Q: What does r²SCAN+D3(BJ) give for Mg10GeBi (C2) (at 3 GPa)?
A: The calculated Eg is 0.00 eV.

Task: estimate the r2SCAN result for AgW₃Ta (Cm, no. 8) (at 7.5 GPa).
Answer: calculated Eg 0.00 eV

Task: estimate the HSE06@PBE result for Al₄Te₂SeS (P3m1, no. 156).
Answer: calculated Eg 1.52 eV

Q: What does PBE give for alpha-Si3N4 (P31c) (+2% biaxial strain in the (0001) plane)?
A: The strain energy is 12.16 meV per atom and the ⟨σ∥⟩ (tension positive) is 9.111 GPa.

Task: estimate the Stillinger-Weber (force field) result for Cd5HgSTe5 (Cm).
Answer: atomic volume 32.3 Å³ per atom

Q: What does PET-MAD-S 1.6 (machine-learned potential) give for WMo2Si6 (C222) (-1% uniaxial strain along [100])?
A: The lowest optical-branch frequency at the BZ center (negative for an imaginary mode) is 172.4 cm⁻¹.

Q: What does PBEsol give for PtK₂Br₄ (P4/mmm, no. 123) (+2.4% biaxial strain in the (001) plane)?
A: The strain energy is 2.912 meV per atom and the ⟨σ∥⟩ (tension positive) is 0.603 GPa.

Q: What does PBE+U give for delafossite AlAuO₂ (R3̄m, no. 166) (remark: doubtful)?
A: The density of states N(E) averaged over approximately EF ± 0.2 eV is 0.059 states/eV per atom.

Q: What does PET-OMat-S (machine-learned potential) give for HfTaNbC3 (P-3m1) (P-3m1 order with 0% unlike pairs)?
A: The energy relative to the P3m1 ordering is 18.94 meV per atom.

In experiments on Rh5B4 (P63/mmc), the volume is 10.72 Å³/atom (diffraction).
Q: What does PBEsol give for Rh₅B₄ (P6₃/mmc, no. 194)?
A: The atomic volume is 10.7 Å³ per atom.

Q: What does r²SCAN+D3(BJ) give for simple cubic Bi?
A: The density of states N(E) averaged over approximately EF ± 0.2 eV is 0.506 states/eV per atom and the avg. Fermi velocity vF is 17.96 10⁵ m/s.

Task: estimate the PET-OMat-S (machine-learned potential) result for Fe₂Ca₃O₆ (I4/mmm, no. 139).
Answer: lowest optical-branch frequency at the BZ center (negative for an imaginary mode) -25.55 cm⁻¹